Computed values

Na2K [P6_3/mmc] | PBEsol | average volume per atom 46.7 Å³ per atom; vs observed: volume = 49.76 Å³/atom (diffraction)
BaIrGe [P4/nmm], +3% biaxial strain in the (001) plane | PBEsol | average volume per atom 25.5 Å³ per atom
Cd5HgS4Te2 [P3m1] | PET-OMat-S (machine-learned potential) | average volume per atom 29.5 Å³ per atom
Ti2PtPd [Cmmm] | EAM (force field) | average volume per atom 16.3 Å³ per atom
PbTiSe3 [P-1] | PBEsol | average volume per atom 24.1 Å³ per atom
Ru2PdPtO8 [Immm] | PBEsol | average volume per atom 10.5 Å³ per atom
Pd2NiSn [Fm-3m] | LDA | average volume per atom 14.5 Å³ per atom
AlHf4N4 [I4/m], at 8 GPa | PBEsol | average volume per atom 11.7 Å³ per atom
Sn2HfSiO6 [R3] | r2SCAN+rVV10 | average volume per atom 15.1 Å³ per atom
InGa2BP4 [R3m] | MACE-MPA-0 (machine-learned potential) | average volume per atom 19.9 Å³ per atom
Hf3Al2B4 [R32], -1.6% uniaxial strain along [1-100] | PBEsol | average volume per atom 12.1 Å³ per atom
Ta4Nb2Mo5W [I4/mmm] | r2SCAN | average volume per atom 16.7 Å³ per atom
CdI2-type hafnium diselenide | rev-vdW-DF2 | average volume per atom 24.8 Å³ per atom
IrPt3Rh4 [R-3m], at 1.5 GPa | PBEsol | average volume per atom 14.1 Å³ per atom
AlBN2 [Pm], -1.5% biaxial strain in the (100) plane | rev-vdW-DF2 | average volume per atom 9.3 Å³ per atom
SnSi2Ge3 [I-4m2], -1% uniaxial strain along [001] | WC | average volume per atom 23.5 Å³ per atom
Ti2TaMoNb2C6 [C2] | rMS-RPBEl | average volume per atom 10.7 Å³ per atom
ZrSi7 [Fm-3m] | r2SCAN | average volume per atom 15.0 Å³ per atom
indium arsenate [I4_1/a] | HSE06 | average volume per atom 10.9 Å³ per atom
titanium orthosilicate [Pnc2] | PET-MAD-S 1.6+D3(BJ) (machine-learned potential) | average volume per atom 8.8 Å³ per atom
magnesium germanium nitride [I-42d], -2.4% biaxial strain in the (110) plane | PET-OMat-S (machine-learned potential) | average volume per atom 11.7 Å³ per atom
chalcopyrite copper indium telluride, -2% uniaxial strain along [100] | SCAN+rVV10 | average volume per atom 29.4 Å³ per atom; vs observed: unstrained CuInTe2 (I-42d): volume = 29.33 Å³/atom (diffraction)
BaCaCu2Zn2 [P-3m1] | MS-B86bl | average volume per atom 23.8 Å³ per atom
Ga3Al3Sb4As2 [P3m1] | WC | average volume per atom 26.7 Å³ per atom